Simulation summary

B3LYP predicts that FeTeSe (Pmn21, No. 31) (+1.5% uniaxial strain along [010], other dimensions held) has a theoretical band gap of 1.70 eV.
LDA gives intermetallic AgAl (Fd-3m, No. 227) a theoretical band gap of 0.00 eV.
GW (G₀W₀@PBE) gives cubic gallium(III) arsenide a theoretical band gap of 1.32 eV. In experiments on GaAs (F-43m), the band gap is 1.42 eV (298 K, direct).
r2SCAN+rVV10 predicts that the tantalum molybdenum selenide TaMoSe4 (P-3m1, No. 164) has a theoretical band gap of 0.00 eV.
HSE03 gives CuScSiO4 (I212121, No. 24) (at 3 GPa) a theoretical band gap of 2.74 eV.
PBE0@PBE predicts that a freestanding sheet of ordered Ga0.5Al0.5Te (+0.8% biaxial strain in its plane) has a theoretical band gap of 3.15 eV.
HSEsol gives Sc3C2F (P-3m1, No. 164) (P-3m1 order with 33% unlike pairs) a theoretical band gap of 1.16 eV.
HSE06+D4 predicts that In4Al2P3Sb3 (Cm, No. 8) (on the lattice of In4Al2P3As3) has a theoretical band gap of 1.06 eV.
GLLB-SC gives 4H-SiC (P63mc) (-0.5% biaxial strain in the (0001) plane) a theoretical band gap of 3.59 eV. In the lab, unstrained SiC (4H, P63mc) shows a band gap of 3.2 eV (300 K).
PBE gives wurtzite boron nitride a theoretical band gap of 5.18 eV. As measured, BN (hexagonal, P63/mmc) has a band gap of 6.4 eV (approximate).
rev-vdW-DF2 gives the strontium hafnium zirconium oxide Sr3HfZr2O9 (P4/mmm, No. 123) (+1% uniaxial strain along [001]) a theoretical band gap of 3.37 eV.
HSEsol predicts that AgVOSe (Pmm2, No. 25) has a theoretical band gap of 0.00 eV.
LDA (VWN) gives intermetallic LiAg3 (Pm-3m, No. 221) a theoretical band gap of 0.00 eV.
GLLB-SC gives Sr2HgMoO6 (Fm-3m) (at 7.5 GPa) a theoretical band gap of 3.33 eV.
revPBE predicts that cristobalite-type aluminium phosphate (I-4, No. 82) has a theoretical band gap of 5.92 eV. Experiment gives AlPO4 (phase not stated) an optical gap of 8.1 eV.
AM05 gives fluorite-type stannic oxide (on the lattice of ZrO2) a theoretical band gap of 0.27 eV. In experiments on unstrained SnO2 (P42/mnm), the band gap is 3.5 eV (approximate).
HSE06 gives PbHgAsBr (R3m, No. 160) a theoretical band gap of 1.57 eV.
HSE06@PBE gives BaNCTeCl (P21/m, No. 11) (+2.4% biaxial strain in the (100) plane) a theoretical band gap of 3.66 eV.
PBEsol gives the lanthanum yttrium gallium oxide LaYGa2O6 (P4/mmm, No. 123) (at 3 GPa) a theoretical band gap of 3.01 eV.
HSE06 predicts that SnGe2Se3 (C2/m) (remark: doubtful: the step to a band edge, which was taken from another method's bands, may not hold here) has a theoretical band gap of 0.00 eV.
HSE06@PBE gives the lanthanum bismuth aluminum oxide LaBiAl2O6 (P4/nbm, No. 125) a theoretical band gap of 4.16 eV.
GW (G₀W₀@PBE) gives ordered Zr0.5Hf0.5O2 (I-4m2, No. 119) (+3% biaxial strain in the (001) plane) a theoretical band gap of 5.47 eV.
HSE06 predicts that Sn2Si3Ge5 (R3m) (-0.75% uniaxial strain along [0001]) (remark: doubtful: the step to a band edge, which was taken from another method's bands, may not hold here) has a theoretical band gap of 0.00 eV.
HSE06@PBE predicts that CdSnO3 (R32) (+3% biaxial strain in the (11-20) plane, other dimensions held) has a theoretical band gap of 1.52 eV. In experiments on unstrained CdSnO3 (perovskite), the band gap is 3.0 eV.
LDA gives potassium hexabromoselenate (Fm-3m, No. 225) (+2% uniaxial strain along [110], other dimensions held) a theoretical band gap of 1.25 eV.
PBE0 predicts that WSSe (P-6m2, No. 187) (-1% biaxial strain in the (0001) plane) has a theoretical band gap of 2.11 eV. In the lab, WSSe (P3m1) shows an optical gap of 1.89 eV (film, 1 layer, 4 K, reflectance contrast and photoluminescence).
r2SCAN+D3(BJ)-ATM gives B4 zinc(II) oxide (+1.6% uniaxial strain along [1-100], other dimensions held) a theoretical band gap of 1.21 eV. Measurements on unstrained ZnO (P63mc) find a band gap of 3.2 eV (300 K).
PBE gives the scandium indium gallium oxide ScIn2GaO6 (P-6m2, No. 187) (at 6 GPa) a theoretical band gap of 1.91 eV.
PBE predicts that tetragonal PTO (P4mm, No. 99) has a theoretical band gap of 1.90 eV.
GW (G₀W₀@PBE) gives ordered HgCl0.5I0.5 (I4mm, No. 107) a theoretical band gap of 2.82 eV.
r2SCAN predicts that intermetallic Ag3In3Bi2 (Pm, No. 6) (+2% biaxial strain in the (001) plane, other dimensions held) has a theoretical band gap of 0.00 eV.
r2SCAN predicts that Ba2PbHfO6 (P4/mmm) has a theoretical band gap of 2.03 eV.